formula & symmetry & case & method & V/N [Å³/atom] & lab value \\
\hline
diamond (carbon) & - & at 3 GPa & r²SCAN & 5.6 & C (Fd-3m) at ambient pressure: volume = 5.67 Å³/atom (303 K, diffraction) \\
orthorhombic GaAlNAs & Pmm2, No. 25 & - & PBEsol & 16.0 & - \\